Simulation summary

When chalcopyrite CuGaS2 (I-42d) is calculated with OFR2, the cell volume per atom is 18 Å³/atom. As measured, it has a volume of 18.72 Å³/atom (diffraction).